r2SCAN+rVV10 run on Mn2O3 in R-3 finished: enthalpy of formation = -2.12 eV atom⁻¹ [experimental value: Mn2O3 (phase not stated): formation enthalpy = -957.3 kJ/mol (298 K)]
DFT-r2SCAN run on KUOsO6 in P4/nmm finished: enthalpy of formation = -2.25 eV atom⁻¹
r2SCAN+U+rVV10 run on VTcBr2Cl4 in C2/m finished: enthalpy of formation = -1.10 eV atom⁻¹
r2SCAN+rVV10 run on CsKTa2O6 in P4/mmm finished: enthalpy of formation = -2.84 eV atom⁻¹
DFT-r2SCAN run on Sc5As3P in P4/nmm finished: enthalpy of formation = -1.44 eV atom⁻¹
DFT-r2SCAN run on ZrNb2Ni2B4 in Immm finished: enthalpy of formation = -0.72 eV atom⁻¹
r2SCAN+rVV10 run on BaBe2V2O8 in P-1 finished: enthalpy of formation = -2.85 eV atom⁻¹
DFT-HSE06 run on γ-TeO2 finished: enthalpy of formation = -0.94 eV atom⁻¹ [experimental value: TeO2 (P41212): formation enthalpy = -322.7 kJ/mol]
DFT-r2SCAN run on Cs3PaO4 in I-4m2 finished: enthalpy of formation = -2.50 eV atom⁻¹
r2SCAN+rVV10 run on Ba2Ge5S12 in P1 finished: enthalpy of formation = -0.85 eV atom⁻¹
DFT-r2SCAN run on (SF3)(SOF2)(SO3F) in P1 finished: enthalpy of formation = -1.54 eV atom⁻¹
r2SCAN+rVV10 run on K2TlTaS4 in I-42m finished: enthalpy of formation = -1.23 eV atom⁻¹